Computed values

compound  space group  method  volume [Å³ per atom]  experimental value
Mg4Nb2O9  P-3c1, No. 165  r2SCAN  10.8  volume 10.79 Å³/atom (diffraction)
NaPa2As3  P-3m1, No. 164  PBE  25.6  -
TlPb2BrCl6  P21/c  r2SCAN+rVV10  27.3  -
BaIrB  P6_3/mmc, No. 194  r2SCAN  20.0  -
Fe4CoSi5  R-3m, No. 166  r2SCAN  10.2  -
Ba2ScSn2  Cmmm  r2SCAN  36.6  -
Au6In3Pb  P-3m1, No. 164  r2SCAN+rVV10  21.6  -
AgAlI4  I-42m, No. 121  HSE06+D3  36.6  -
PbSb2O6-type SrSb2O6  P-31m  r2SCAN  14.5  volume 14.35 Å³/atom (294 K, diffraction)
Ba3Nd8CdPd4O20  I4, No. 79  r2SCAN  15.0  -
Ca3Si4  C2/c, No. 15  r2SCAN  22.4  -
Pb(HF)(AsF6)2  P2_1/c, No. 14  r2SCAN  15.3  -
MoGa4  Im-3m, No. 229  r2SCAN  19.9  -
LaYSe3  Pnma  r2SCAN  28.0  -
CdAl2Se2S2  C2, No. 5  PBEsol  23.6  -
Hf8N9  R-3m  r2SCAN  11.9  -